First-principles data

Q: What does LDA give for BiSbTe3 (R3m)?
A: The E_f is -0.16 eV atom⁻¹.

Task: estimate the PBE result for ordered InP0.2Sb0.8 (#160) (-2.25% uniaxial strain along [0001]).
Answer: average transverse strain 0.547 %

Task: estimate the PBE result for YAl3O6 (#146) (remark: doubtful: it includes the strain energy of another functional's geometry).
Answer: E_f -3.04 eV atom⁻¹

Q: What does HSE06@PBE give for ilmenite-type sodium metabismuthate?
A: The computed lowest direct band-gap energy E_dir is 2.516 eV.

Q: What does r2SCAN give for Sr2RhMnO6 (P-3m1)?
A: The net magnetization is 0.40 μ_B/atom.

Q: What does vdW-DF-cx give for ordered W0.5Mo0.5N (#25) (+0.75% uniaxial strain along [100])?
A: The DOS within ~0.2 eV of EF is 0.523 states/eV per atom, the avg. Fermi velocity vF is 5.487 10⁵ m/s, the E_strain is 1.036 meV per atom and the σ_uniaxial (tensile > 0) is 4.151 GPa.

Task: estimate the SevenNet-l3i5 (machine-learned potential) result for NaLaSn2O6 (#121).
Answer: volume 13.3 Å³ per atom

Q: What does PET-OMat-S (machine-learned potential) give for Sr2TiNbO6 (P4/mmm) (+1.6% biaxial strain in the (110) plane)?
A: The E_strain is 6.957 meV per atom and the avg. in-plane stress (+ = tension) is 5.236 GPa.

Q: What does PET-OMat-S (machine-learned potential) give for Be5Pd (F-43m)?
A: The volume is 8.9 Å³ per atom.

Task: estimate the PBE result for Ge3Si8C3 (#8).
Answer: volume 16.6 Å³ per atom

Q: What does PBE give for BaSn3O4 (Cm)?
A: The electron band mass is 0.51 m_0.

Task: estimate the LDA result for IrCo5 (#12) (+1.5% uniaxial strain along [100]).
Answer: net magnetization 1.22 μ_B/atom

Q: What does vdW-DF give for plumbous fluoride (#225) (-2.4% biaxial strain in the (001) plane)?
A: The electron band mass is 0.65 m_0.

Task: estimate the Stillinger-Weber (force field) result for wurtzite zinc monosulfide (+0.75% uniaxial strain along [0001]).
Answer: volume 19.8 Å³ per atom
Measurements on unstrained ZnS (P63mc) find a volume of 19.81 Å³/atom (diffraction).

Task: estimate the r2SCAN result for ordered Zr0.25Ti0.75O2 (#71) (+1% biaxial strain in the (001) plane).
Answer: lattice parameter a 6.145 Å, length of lattice vector b 6.634 Å, c lattice constant 6.613 Å, density 4.469 g cm⁻³, mean nearest-neighbor separation 1.977 Å and smallest first-neighbour distance of zirconium 2.071 Å

Task: estimate the PBE result for ordered Hf0.5Zr0.5Pt2 (#216) (remark: doubtful: it includes the strain energy of another functional's geometry).
Answer: E_f -0.82 eV atom⁻¹